MACE-MPA-0 (machine-learned potential) run on TiVSi (P4/nmm), uniaxial [100] strain of +2%, laterally clamped (remark: without LO-TO splitting) finished: highest Γ-point phonon frequency = 360 1/cm
DFT-PBEsol run on FrK₄Br₅ (Immm) finished: lattice parameter a = 4.714 angstrom, cell parameter along the b axis = 6.819 angstrom, lattice constant c = 23.84 angstrom, calculated density = 3.376 g/cm3, mean NN distance = 3.282 angstrom
HSE06+D3(BJ) run on WNbS₄ (P-6m2) finished: atomic volume = 17.4 Å^3/atom
HSE03 run on CaMgAu₂ (P4/mmm) finished: atomic volume = 21.0 Å^3/atom
r2SCAN+D3(BJ) run on CsLiSnBr₆ (P312) finished: effective mass of electrons = 0.94 m₀
DFT-PBEsol run on Zr₂CrMn₂Fe (C2/m) (remark: doubtful) finished: density of states within about 0.2 eV of the Fermi energy = 0.914 states/eV per atom, spin polarization near the Fermi level = 12.25 %, largest local magnetic moment (spin contribution) = 1.242 Bohr magnetons
DFT (LDA) run on Zr₂NbVN₄ (P3m1) (remark: doubtful: the average over energy may be far from the value at the Fermi level itself, and can even change the other way) finished: density of states within about 0.2 eV of the Fermi energy = 0.418 states/eV per atom
OFR2 run on Zn₂HgTe₃ (I2₁2₁2₁) finished: density of states within about 0.4 eV of the Fermi energy = 0.051 states/eV per atom
SG4 run on NbRh₂ (Fd-3m) finished: minimum optical phonon frequency ω_min at the Γ point (imaginary modes negative) = -120.9 1/cm
SOGGA run on CaHN (Ama2) finished: atomic volume = 10.7 Å^3/atom
PET-OMat-S (machine-learned potential) run on TaNbV4 (F-43m) finished: longitudinal wave speed c_L in a polycrystal = 5.080 km/s, polycrystalline transverse sound velocity = 2.047 km/s, Debye temperature from elastic constants = 278.7 K
r2SCAN-L run on LaRh2Cu4 (I4/mmm) finished: density of states within about 0.2 eV of the Fermi energy = 0.923 states/eV per atom
DFT (LDA) run on CsZn₄BiAs₂ (P4/mmm), under 2 GPa pressure finished: atomic volume = 22.5 Å^3/atom
PET-OMat-S (machine-learned potential) run on RbNaAsH (P3m1) finished: incompressibility = 14 GPa
DFT (LDA) run on SrMgAsH (P3m1) (remark: doubtful: it relaxed to a cell whose proportions differ from the given one's by over 8%) finished: orientationally averaged effective hole mass (harmonic average) = 0.306 m₀
DFT-r2SCAN run on RaNiBr₆ (R-3m) (remark: without LO-TO splitting) finished: highest Γ-point phonon frequency = 261 1/cm
DFT-PBEsol run on ZnAs (Pbca), under 4 GPa pressure finished: minimum optical phonon frequency ω_min at the Γ point (imaginary modes negative) = 47.16 1/cm, average κ_L at 300 K = 3.269 W/m-K, directionally averaged lattice thermal conductivity at 300 K without isotope scattering = 3.285 W/m-K [measured: ZnAs (Pbca) at ambient pressure: thermal conductivity = 2 W/(m K) (295 K, total conductivity measured at 2-400 K)]
DFT (LDA) run on Rb2MgGeTe4 (I-42m) finished: atomic volume = 32.7 Å^3/atom
PET-OMAD-S (machine-learned potential) run on In₂Ga₃As₂Sb₃ (R3m), +1% (10-10) biaxial strain finished: energy difference ΔE with respect to the unstrained lattice = 1.576 meV atom⁻¹, mean in-plane stress (negative in compression) = 0.895 GPa
DFT-r2SCAN run on TaVTi₄Ga₂ (I4/mmm), +1% (001) biaxial strain finished: strain component in the direction normal to (001) = -1.391 %
SCAN run on Ti₄ZnInC₂ (P-6m2) finished: theoretical band-gap energy = 0.00 eV
HISS run on In4Sb3N (P-43m) finished: density of states within about 0.4 eV of the Fermi energy = 0.270 states/eV per atom
M06-SX run on InAlPAs (Pmm2) finished: theoretical minimum vertical band gap = 1.729 eV
DFT-HSE06 run on Sn₃Si₇ (R3m) finished: atomic volume = 24.1 Å^3/atom